Calculated properties

orthorhombic Ag$_2$Te (Cmcm) by DFT (LDA) (remark: doubtful: it relaxed to a cell whose proportions differ from the given one's by over 8%) -> V/N 23.6 A^3/atom [lab value: Ag2Te (P21/c): volume 22.56 Å³/atom (297 K, diffraction)]
orthorhombic Hf$_2$Al (Cmcm) by WC -> V/N 19.5 A^3/atom
filled skutterudite LaOs$_4$As$_{12}$, -2.4% uniaxial strain along [111] by DFT (r2SCAN) -> average DOS within approximately ±0.4 eV of the Fermi level 0.552 states/eV per atom, E$_{strain}$ 7.051 meV atom⁻¹, uniaxial stress (+ tensile, − compressive) -5.117 GPa
tetragonal Ag$_2$AuAl (P4/mmm) by SOGGA -> average DOS within approximately ±0.2 eV of the Fermi level 0.286 states/eV per atom, mean carrier speed at the Fermi energy 9.318 10⁵ m/s, Voigt–Reuss–Hill shear modulus 34.48 GPa, VRH Young's modulus 95.29 GPa, C11 191.3 GPa, C12 91.73 GPa